First-principles data

Formula	Space group	observed	Method	V/N [Å^3/atom]
trigonal NaHgPaCl$_{6}$	No. 163	-	r2SCAN+rVV10	36.5
monoclinic Co$_{2}$Ni$_{6}$Rh	No. 12	-	r2SCAN	11.0
orthorhombic LiCrCl$_{4}$	No. 74	-	r2SCAN+U	21.6
CePd2Ge2	I4/mmm	-	r2SCAN	19.1
tetragonal Sr$_{2}$CuAu$_{4}$Ge$_{3}$	No. 115	-	r2SCAN	21.0
trigonal LiCaBiF$_{6}$	No. 163	-	r2SCAN	14.3
C28H30N4NiO8	P-1	-	r2SCAN+rVV10	9.3
orthorhombic TlRuOsO$_{6}$	No. 46	-	r2SCAN	14.3
monoclinic Yb$_{2}$Ti(BO$_{3}$)$_{2}$	No. 12	-	r2SCAN+U	10.9
Cs4Ag3NpBr12	Im-3m	-	r2SCAN+U	34.8
tetragonal LiCuNp$_{2}$O$_{2}$Se$_{2}$	No. 115	-	r2SCAN	17.3
orthorhombic BaSrFe$_{4}$O$_{8}$	No. 44	BaSrFe4O8 (P-31m): volume 14.83 Å³/atom (diffraction)	r2SCAN+U	15.0
Rh2RuO6	P42/mnm	-	r2SCAN	10.4
monoclinic Sc$_{4}$Cr$_{2}$Ga$_{3}$C$_{3}$	No. 15	-	r2SCAN	14.4
orthorhombic Sc$_{5}$HfIr$_{6}$	No. 71	-	r2SCAN	16.8
rhombohedral Ra$_{3}$CeInS$_{6}$	No. 167	-	r2SCAN+rVV10	28.6
tetragonal MgCo$_{2}$Ga$_{2}$	No. 127	-	r2SCAN	13.6
monoclinic MnSb$_{4}$	No. 12	-	r2SCAN+rVV10	28.5
rhombohedral Sc$_{3}$Hf$_{3}$NbN$_{8}$	No. 166	-	r2SCAN	12.0
monoclinic KOsBr$_{6}$	No. 15	-	r2SCAN+rVV10	31.0
monoclinic Ag$_{2}$ReCl$_{7}$	No. 15	-	r2SCAN+rVV10	25.8
SrCuPuO5	C2/c	-	r2SCAN+U	15.0
monoclinic Sr$_{2}$Pt$_{2}$Ag	No. 15	-	r2SCAN	24.0
tetragonal Pd$_{5}$Ag$_{2}$Sn	No. 139	-	r2SCAN	16.0